Calculated properties

As6S5 in P1 was studied in HSE06, where its calculated minimum direct energy gap equals 1.96 eV.
Within HSE06, sodium zinc orthosilicate (Na₂ZnSiO₄) in Pc is found to have a calculated minimum direct energy gap of 5.37 eV.
ZnNa₂Se₂ in Ibam was studied in HSE06, where its calculated minimum direct energy gap equals 2.81 eV, its theoretical density equals 3.73 g/cc and its energy relative to competing phases equals 6 meV/atom. In the lab, ZnNa2Se2 (Ibam) shows a band gap of 2.9 eV (powder, diffuse reflectance).
Bi₂Ca₇SiO₆ in Cmcm was studied in HSE06, where its calculated minimum direct energy gap equals 1.94 eV.